orthorhombic Cs2Mg3Te4 [No. 72] was studied in G0W0 with the Bethe-Salpeter equation (from r²SCAN), where its calculated optical band gap (G0W0-BSE) equals 4.02 eV, its lowest G₀W₀-BSE excitation energy at Q = 0 equals 4.02 eV and its calculated binding energy of the exciton associated with the optical gap equals 0.26 eV.
Be2AlPN4 [I-42m] was studied in G0W0 with the Bethe-Salpeter equation (from r²SCAN) (remark: estimated for the indirect exciton, with the direct one at 5.54 eV), where its calculated optical band gap (G0W0-BSE) equals 5.43 eV.
orthorhombic BeAl2O4 [No. 62] was studied in G0W0 with the Bethe-Salpeter equation (from r²SCAN), where its calculated optical band gap (G0W0-BSE) equals 9.49 eV, its lowest G₀W₀-BSE excitation energy at Q = 0 equals 9.49 eV and its calculated binding energy of the exciton associated with the optical gap equals 0.55 eV. Experiment gives BeAl2O4 (Pnma) a band gap of 9.0 eV (single crystal, 300 K, estimate from VUV reflection and luminescence excitation spectra).
Within G0W0 with the Bethe-Salpeter equation (from r²SCAN), trigonal AlVO4 [No. 152] is found to have a calculated optical band gap (G0W0-BSE) of 3.84 eV, a lowest G₀W₀-BSE excitation energy at Q = 0 of 3.84 eV and a calculated binding energy of the exciton associated with the optical gap of 2.65 eV.
fergusonite YNbO4 [C2/c] was studied in G0W0 with the Bethe-Salpeter equation (from r²SCAN) (remark: estimated for the indirect exciton, with the direct one at 4.95 eV), where its calculated optical band gap (G0W0-BSE) equals 4.82 eV. In the lab, YNbO4 (C2/c) shows a band gap of 4.1 eV.
trigonal Rb3LuNb2O8 [No. 164] was studied in G0W0 with the Bethe-Salpeter equation (from r²SCAN), where its calculated optical band gap (G0W0-BSE) equals 5.27 eV, its lowest G₀W₀-BSE excitation energy at Q = 0 equals 5.37 eV and its calculated binding energy of the exciton associated with the optical gap equals 1.60 eV.
Within G0W0 with the Bethe-Salpeter equation (from r²SCAN), C5H5N3S3 [C2/c] is found to have a calculated optical band gap (G0W0-BSE) of 2.70 eV, a lowest G₀W₀-BSE excitation energy at Q = 0 of 2.77 eV, a calculated binding energy of the exciton associated with the optical gap of 1.55 eV and a first singlet exciton binding energy using G0W0 levels of 1.55 eV.
Within G0W0 with the Bethe-Salpeter equation (from r²SCAN), βII-Li3VO4 is found to have a calculated optical band gap (G0W0-BSE) of 4.20 eV, a lowest G₀W₀-BSE excitation energy at Q = 0 of 4.26 eV and a calculated binding energy of the exciton associated with the optical gap of 2.80 eV. Experiment gives Li3VO4 (Pmn21) an optical gap of 3.87 eV (single crystal, UV-visible transmission edge).